Calculated properties

rhombohedral WS2, freestanding sheet, 5 layers | DFT-LDA (remark: doubtful) | VBM depth below vacuum: 4.8 eV; vs experiment: WS2 (R3m): ionisation energy = 5.74 eV (film, 1 layer)
rhombohedral Cu5NiO8 in #166 | CHGNet 0.3.0 (machine-learned potential) | transverse elastic wave velocity in the polycrystal: 2.191 km/s | Debye characteristic temperature from elastic data: 340.5 K
trigonal ordered InAs0.5Sb0.5 in #156, neutral antisite As on the Sb sublattice (As_Sb), 36-atom cell, from the pure elements | DFT-LDA (remark: doubtful: it includes the strain energy of another functional's geometry) | E_f: -0.1 eV
SnGeSe2 in Cmc21, (110) surface, 4.2 Å film | DFT-LDA | electron affinity χ: 4.3 eV
orthorhombic TaB in #63, (001) surface, 9.4 Å film | DFT (PBE) | mean density of states in a window of roughly ±0.2 eV centred on EF: 0.276 states/eV per atom
zinc-blende AlP in #216, (110) surface, 7.7 Å film | DFT-LDA | VBM depth below vacuum: 5.8 eV
monoclinic ordered NiPtGe0.5Si1.5 in #6 | r2SCAN meta-GGA | mean density of states in a window of roughly ±0.4 eV centred on EF: 0.286 states/eV per atom | ΔE_mix vs. Pm Ni4GeSi3 and Pm Pt4GeSi3: 7.608 meV/atom
trigonal ZrPI in #156 | HSEsol | calculated bandgap: 2.1 eV
TiAl in P-6m2 | DFT-LDA (remark: doubtful: it includes the strain energy of another functional's geometry) | formation energy per atom: -0.3 eV per atom; vs experiment: TiAl (P4/mmm): formation enthalpy = -75 kJ/mol, or -0.389 eV/atom (298 K)
MgZn4CdO6 in C2 | DFT (PBEsol) | formation energy per atom: -1.6 eV per atom
cubic ordered InSb0.25P0.75 in #215 | MACE-MPA-0 (machine-learned potential) | bulk elastic modulus: 59 GPa
BiSbSe2Te in R3m, sheet, 2 layers | optB88-vdW (remark: doubtful) | VBM depth below vacuum: 5.8 eV